Simulation summary

DFT-PBEsol predicts that Gd3Si7 (space group Cmmm) has a density of states within about 0.2 eV of the Fermi level of 0.321 states/eV per atom, a spin polarisation near the Fermi level of -14.65 % and a largest spin moment on one atom of 6.989 μB.
DFT-PBEsol predicts that hexagonal dichromium nitride has a density of states within about 0.2 eV of the Fermi level of 1.032 states/eV per atom.
GAM gives Al3MoRu2 (space group P4/mmm) a density of states within about 0.2 eV of the Fermi level of 0.704 states/eV per atom, a shear modulus (Hill average) of 106.4 GPa, a Young's modulus (Hill average) of 269.2 GPa, an elastic constant C11 of 295.5 GPa, an elastic constant C12 of 142.1 GPa and an elastic constant C13 of 145.0 GPa.
DFT-HSE06 gives Nb4Cu3 (space group P6/mmm) a density of states within about 0.2 eV of the Fermi level of 0.667 states/eV per atom, a shear modulus (Hill average) of 61.79 GPa, a Young's modulus (Hill average) of 165.8 GPa, an elastic constant C11 of 252.1 GPa, an elastic constant C12 of 172.8 GPa and an elastic constant C13 of 93.42 GPa.
WC predicts that La2NP (space group P4/nmm) has a density of states within about 0.2 eV of the Fermi level of 0.154 states/eV per atom.
MS2 gives BaPbTa2O6 (space group P4/mmm) (under biaxial strain of +1% in the (001) plane) a density of states within about 0.2 eV of the Fermi level of 0.348 states/eV per atom.
DFT-PBEsol gives barium iridate (BaIrO3) (space group P63/mmc) a density of states within about 0.2 eV of the Fermi level of 0.471 states/eV per atom.
DFT-r2SCAN predicts that In3Au2P5 (space group P4/mmm) (cell parameters taken from In3Ga2P5) has a density of states within about 0.2 eV of the Fermi level of 0.443 states/eV per atom.
DFT (LDA) predicts that Nb6GaSn (space group Pm-3) has a density of states within about 0.2 eV of the Fermi level of 1.544 states/eV per atom.
DFT-PBEsol gives Pd5PbGe (space group P4/mmm) a density of states within about 0.2 eV of the Fermi level of 0.143 states/eV per atom, a shear modulus (Hill average) of 59.22 GPa, a Young's modulus (Hill average) of 158.4 GPa, an elastic constant C11 of 222.4 GPa, an elastic constant C12 of 148.4 GPa and an elastic constant C13 of 122.5 GPa.
vdW-DF3-opt1 predicts that Nb3Ta2Mo2 (space group R-3m) has a density of states within about 0.2 eV of the Fermi level of 0.945 states/eV per atom.
N12 predicts that In2B2PSb3 (space group P-4m2) has a density of states within about 0.2 eV of the Fermi level of 0.087 states/eV per atom, a shear modulus (Hill average) of 34.46 GPa, a Young's modulus (Hill average) of 88.99 GPa, an elastic constant C11 of 114.4 GPa, an elastic constant C12 of 46.39 GPa and an elastic constant C13 of 49.76 GPa.
HSE12s predicts that dicobalt boride (Co2B) (space group I4/mcm) (-0.5% [110] uniaxial strain) (remark: doubtful: it relaxed to a cell whose proportions differ from the given one's by over 8%) has a density of states within about 0.2 eV of the Fermi level of 0.285 states/eV per atom, a spin polarisation near the Fermi level of -52.43 %, a largest spin moment on one atom of 2.356 μB, an energy relative to the unstrained cell of 68.69 meV/atom and a uniaxial stress, positive in tension of 2.016 GPa. As measured, unstrained Co2B (tetragonal CuAl2-type, I4/mcm) has an ordered moment of 0.8 μB (for Co).
HISS predicts that Y2Zn2Cu (space group C2/m) has a density of states within about 0.2 eV of the Fermi level of 0.473 states/eV per atom.
DFT (LDA) predicts that Ru2FeAl (space group Fm-3m) (+1.6% biaxial strain in the (110) plane) (remark: not the ground state) has a density of states within about 0.2 eV of the Fermi level of 0.781 states/eV per atom, a mean Fermi velocity of 2.992 10⁵ m/s, a spin polarisation near the Fermi level of 43.95 %, a largest spin moment on one atom of 2.528 μB, a magnetocrystalline anisotropy (positive for an easy axis) of 0.015 meV/atom and a magnetocrystalline anisotropy per volume (positive for an easy axis) of 0.184 MJ/m³.
DFT-HSE06 gives Sr2PdLiAs2 (space group P-6m2) (+1% [010] uniaxial strain) a density of states within about 0.2 eV of the Fermi level of 0.194 states/eV per atom.
DFT-r2SCAN gives AlRu7 (space group Fm-3m) a density of states within about 0.2 eV of the Fermi level of 1.122 states/eV per atom.
DFT-r2SCAN gives Co4Pd4Ni (space group I4/mmm) a density of states within about 0.2 eV of the Fermi level of 0.739 states/eV per atom, a spin polarisation near the Fermi level of -66.07 % and a largest spin moment on one atom of 2.044 μB.
DFT-r2SCAN predicts that RuAg2Cu3 (space group P3m1) has a density of states within about 0.2 eV of the Fermi level of 0.458 states/eV per atom and a largest spin moment on one atom of 1.115 μB.
DFT-PBEsol gives Au3Cd (space group I4/mmm) a density of states within about 0.2 eV of the Fermi level of 0.290 states/eV per atom and a mean Fermi velocity of 12.88 10⁵ m/s.
DFT-r2SCAN gives NbIr3Al2 (space group P4/mmm) a density of states within about 0.2 eV of the Fermi level of 0.273 states/eV per atom, a shear modulus (Hill average) of 145.1 GPa, a Young's modulus (Hill average) of 367.8 GPa, an elastic constant C11 of 467.0 GPa, an elastic constant C12 of 144.2 GPa and an elastic constant C13 of 181.5 GPa.
TM gives Ta3Pt2 (space group I4/mmm) (cell parameters taken from Ta3Au2) a density of states within about 0.2 eV of the Fermi level of 0.755 states/eV per atom.
PBEsol+SOC predicts that manganese telluride (MnTe) (space group P42/mnm) (remark: not the ground state) has a density of states within about 0.2 eV of the Fermi level of 0.354 states/eV per atom, a largest spin moment on one atom of 4.338 μB and a largest orbital moment on one atom, in size of 0.021 μB. As measured, MnTe (P63/mmc) has an ordered moment of 4.35 μB (single crystal, for Mn, single-crystal neutron diffraction at 90 K).
DFT-HSE06 predicts that W2MoCo3 (space group Pmm2) (under biaxial strain of +1.2% in the (010) plane) (remark: doubtful: the k-mesh, or the interpolation on it, may be too coarse) has a density of states within about 0.2 eV of the Fermi level of 0.640 states/eV per atom.